intermetallic Ag6InSn (#123), Hg at the In position (HgIn), 1 in 4 by r²SCAN -> a-axis lattice constant 5.977 Å, c-axis lattice parameter 4.163 Å, average distance from the impurity site to the 12 nearest atoms 2.976 Å, relative change in volume per atom -0.085 %
MoN (P63/mmc), Ru substituting for Mo (site 1 of 2), 1 in 16 by GGA-PBE -> a-axis lattice constant 2.873 Å, c-axis lattice parameter 11.39 Å, average distance from the impurity site to the 6 nearest atoms 2.264 Å, relative change in volume per atom 0.415 %
Ag3In4Sb (silver indium antimonide) (#6) by GGA-PBEsol -> a-axis lattice constant 5.647 Å, unit cell dimension b 4.449 Å, c-axis lattice parameter 7.303 Å, β (conventional cell) 91.81 °
α-CsCl (#221) by GGA-PBEsol -> a-axis lattice constant 4.063 Å, D_calc 4.168 g cm⁻³, mean distance to the closest neighbouring atom 3.519 Å, avg. distance from Cl to its 8 NNs 3.519 Å [expt.: a = 4.11 Å (CsCl type, form stable below 445 C), density = 3.97 g/cm³ (288 to 298 K)]
CuAl2-type Ta2Ni (#140) by GGA-PBE -> a-axis lattice constant 6.231 Å, c-axis lattice parameter 4.864 Å, D_calc 14.79 g cm⁻³, mean distance to the closest neighbouring atom 2.572 Å, minimum interatomic distance 2.432 Å [expt.: a = 6.197, c = 4.86 Å (diffraction)]
intermetallic PtNi2CuAl6 (#156), Sn at the Al position (SnAl) (next to 6 Ni), 1 in 18 by r²SCAN -> a-axis lattice constant 4.135 Å, c-axis lattice parameter 9.932 Å, average distance from the impurity site to the 6 nearest atoms 2.544 Å, relative change in volume per atom 1.692 %
Sn2SiGe3 (#156), P at the Ge position (PGe) (next to 1 Si and 3 Sn), 1 in 12 by GGA-PBEsol -> a-axis lattice constant 4.184 Å, c-axis lattice parameter 10.27 Å, average distance from the impurity site to the 4 nearest atoms 2.530 Å, relative change in volume per atom -0.406 %
Sr2GaTaO6 (strontium gallium tantalum oxide) (#87), F at the O position (FO) (4-fold site), 1 in 18 by r²SCAN -> a-axis lattice constant 5.597 Å, c-axis lattice parameter 7.907 Å, average distance from the impurity site to the 2 nearest atoms 2.148 Å, relative change in volume per atom 1.013 %
Hf2Zr3S10 (C2/m) by r²SCAN+D3(BJ) -> a-axis lattice constant 22.31 Å, unit cell dimension b 3.655 Å, c-axis lattice parameter 8.625 Å, D_calc 4.663 g cm⁻³, mean distance to the closest neighbouring atom 2.549 Å, β (conventional cell) 105.5 °
AlGaP2 (P-4m2), Si substituting for Al, 1 in 8 by GGA-PBE -> a-axis lattice constant 3.870 Å, c-axis lattice parameter 5.522 Å, average distance from the impurity site to the 4 nearest atoms 2.292 Å, relative change in volume per atom -0.987 %
CsPbBr3 (cesium lead bromide) (#62) by LDA -> a-axis lattice constant 9.436 Å, unit cell dimension b 4.476 Å, c-axis lattice parameter 16.24 Å, D_calc 5.615 g cm⁻³, mean distance to the closest neighbouring atom 3.047 Å, minimum interatomic distance 2.834 Å [expt.: a = 5.874 Å (perovskite, on the paper's own axes), density = 4.86 g/cm³ (orthorhombic)]
TiNbAlC (P-3m1) by GGA-PBEsol -> a-axis lattice constant 3.064 Å, c-axis lattice parameter 13.77 Å, D_calc 5.331 g cm⁻³, mean distance to the closest neighbouring atom 2.313 Å, minimum interatomic distance 2.100 Å